r2SCAN meta-GGA predicts that SrLaGa3 in Cmcm, orthorhombic has an absorption of a small sphere in water (400 to 700 nm) of 17 μm²/μm³ and an absorption of a small sphere in water (700 to 1350 nm) of 6.0 μm²/μm³.
HSE06 hybrid DFT gives AuTlSb in Pna2_1, orthorhombic a calculated band gap with spin-orbit coupling of 0.00 eV.
r2SCAN meta-GGA gives ScNi7 in Fm-3m, cubic a shear modulus of 79.3 GPa, a Young's modulus of 207 GPa, a Poisson ratio of 0.31, a density of 8.29 g/cm³, a hydrostatic bulk modulus of 180 GPa and a universal anisotropy index of 0.99.
r2SCAN meta-GGA gives BaB2TeO6 in R-3, rhombohedral a quadrupole coupling size (B) of 2.55 MHz, a highest NQR line (B) of 1.27 MHz, a field gradient Vzz (Te) of 4.46 ×10²¹ V/m², a field gradient's asymmetry (Te) of 0.00, a field gradient Vzz (O) of 7.31 ×10²¹ V/m² and a field gradient's asymmetry (O) of 1.
r2SCAN meta-GGA gives HfPd2Zn3 in P4mm, tetragonal a nearest neighbours (Pd–Zn) of 2.64 Å, a nearest neighbours (Zn–Zn) of 2.66 Å and a nearest neighbours (Hf–Pd) of 2.82 Å.
r2SCAN meta-GGA gives YMg11 in I41/amd an absorption of a small sphere in water (400 to 700 nm) of 8.8 μm²/μm³ and an absorption of a small sphere in water (700 to 1350 nm) of 2.1 μm²/μm³.
r2SCAN meta-GGA gives CaYGa4 in P6/mmm, hexagonal a mean interband ε2 from 800 to 2500 nm of 19.
r²SCAN+rVV10 gives Rb2AsI5 in I4mm a distance to the next valence band of 0.07 eV.
In the lab, ZnGeAs2 (I-42d) shows a band gap of 1.15 eV. GW (G0W0 from r²SCAN) predicts that chalcopyrite ZnGeAs2 has a calculated band gap of 1.02 eV.
r2SCAN meta-GGA predicts that Zr2TiZn in P4/mmm, tetragonal has a calculated band gap of 0.00 eV.
r²SCAN+SOC gives Ca2Bi2O2Se3 in C2/m, monoclinic a valence spin splitting of 0.00 meV, a valence spin splitting coefficient α of 0.00 eV Å, a conduction spin splitting of 0.00 meV and a conduction spin splitting coefficient α of 0.00 eV Å.
r2SCAN meta-GGA gives V2MnPd6 in C2/m, monoclinic a formation energy of -0.29 eV per atom.
r2SCAN meta-GGA predicts that Ca4MgNb3N8 in R-3m, rhombohedral has an electrons per atom (filled shells, Nb 4d) of 3.0, a band centre from the Fermi level (filled shells, Nb 4d) of -4.52 eV, an electrons per atom (filled shells, N 2p) of 4.4 and a band centre from the Fermi level (filled shells, N 2p) of -3.63 eV.
r2SCAN meta-GGA gives ZrRhPdAl in I-4m2, tetragonal a quadrupole coupling size (Al) of 1.60 MHz and a highest NQR line (Al) of 0.481 MHz.
r2SCAN meta-GGA predicts that MgHf6In in P4/mmm has a formation energy of -0.04 eV per atom.
HSE06 hybrid DFT gives Ca2Al2O5 in Fmmm, orthorhombic a calculated band gap of 5.16 eV.